Calculated properties

Crystal & Symmetry & System & Functional & Remark & Result & observed \\
\hline
Ga2GeSiO7 & Cm & - & HSE06 & - & theoretical E_gap 4.75 eV & - \\
ScAlN2 & Cm & on the lattice of ScGaN2 & LDA & - & directional harmonic mean hole mass ⟨1/mh*⟩⁻¹ 0.677 mₑ & - \\
Hf4SiC & Imma, No. 74 & - & rev-vdW-DF2 & - & D(E) averaged from about 0.4 eV below to about 0.4 eV above EF 0.590 states/eV per atom & - \\
PtNiGeSi & Pmc21 & -1% biaxial strain in the (001) plane & PBEsol & - & mean atomic volume 13.9 Å^3/atom & - \\
rock-salt tantalum carbide & - & - & PBEsol & - & bulk modulus K 347 GPa & bulk modulus 330 GPa \\
FeV & Cmmm, No. 65 & - & PET-OMat-S (machine-learned potential) & - & mean atomic volume 12.0 Å^3/atom & FeV (Pm-3m): volume 12.32 Å³/atom (diffraction) \\
ordered Sn0.1Ge0.1Si0.8 & R3m, No. 160 & +1.5% biaxial strain in the (0001) plane & PBE & - & total energy per atom referenced to zero strain 5.371 meV per atom; avg. in-plane stress (+ = tension) 2.593 GPa & - \\
VMnLiF6 & P42nm, No. 102 & - & r²SCAN & - & formation energy from the elements -3.14 eV/atom & - \\
CdSn2CaO4 & Pm, No. 6 & - & PBE & doubtful & conduction-band effective mass 0.62 mₑ & - \\
Sn3S5Se & P3m1, No. 156 & - & PET-MAD-S 1.6+D3(BJ) (machine-learned potential) & - & bulk modulus K 40 GPa & - \\
hafnium diselenide (HfSe2) & P21/c, No. 14 & +2% biaxial strain in the (100) plane, other dimensions held & r²SCAN & - & lowest zone-center optical phonon frequency (negative if imaginary) 47.18 cm-1 & - \\
Ta2LiRbO6 & Amm2, No. 38 & -3% biaxial strain in the (001) plane, other dimensions held & HSE06@PBE & - & theoretical E_gap 4.29 eV & - \\
Al3P2As & I-4m2, No. 119 & - & rev-vdW-DF2 & without LO-TO splitting & highest optical phonon frequency at Γ 432 cm-1 & - \\
ordered Sc0.75In0.25N & R-3m, No. 166 & -3% biaxial strain in the (0001) plane & PBE & - & theoretical E_gap 0.42 eV & - \\
Pt & Fm-3m & - & PBE & - & mean atomic volume 15.6 Å^3/atom & volume 15.09 Å³/atom (diffraction) \\
titanium monosilicide (TiSi) & Cmmm, No. 65 & - & PET-OMAD-S (machine-learned potential) & - & mean atomic volume 14.1 Å^3/atom & - \\